MnP-type CrP(010) (4.5 Å film) was studied in GGA-PBE (remark: doubtful), where its mean density of states in a window of roughly ±0.2 eV centred on EF equals 1.035 states/eV per atom.
Within DFT-LDA, a two-dimensional crystal of monoclinic ordered TiS1.5Se0.5 (space group Cm, #8) (3 layers) (remark: doubtful) is found to have an electron affinity χ of 5.98 eV.
pyrite-type IrTe2(001) (9.8 Å film) was studied in vdW-DF-cx, where its WF equals 4.60 eV. Experimentally, IrTe2 (P-3m1) has a work function of 5.3 eV (single crystal, (001) face, 298 K, photoemission secondary-electron edge).
Within r2SCAN+D3(BJ), Te on the Se site in hexagonal HfSSe (space group P-6m2, #187) (1 in 8) is found to have a lattice parameter a of 3.593 angstrom, a cell length c of 12.82 angstrom, an average distance from the impurity site to the 3 nearest atoms of 2.868 angstrom and a volume change per atom of 1.479 %.
Within PBEsol+D3(BJ), the (10-10) surface of wurtzite ZnSe (space group P63mc) (13.8 Å film) is found to have an ionization potential (IP) of 5.67 eV. As measured, ZnSe (F-43m) has an ionisation energy of 6.82 eV (vacuum-cleaved surface).
Within GGA-PBE, beta-MnB(001) (4.1 Å film) (remark: doubtful) is found to have a WF of 4.74 eV.
Within DFT-LDA, MgZn2CdO4 (space group Pm) (remark: doubtful: it includes the strain energy of another functional's geometry) is found to have an energy of mixing ΔE_mix (reference states: MgZn3O4 and MgCd3O4, both in space group Amm2) of 25.79 meV/atom.
Within WC, a two-dimensional crystal of alpha-MgCl2 (space group R-3m, #166) (1 layer) is found to have a mh* (harmonic average over directions) of 0.928 m_e.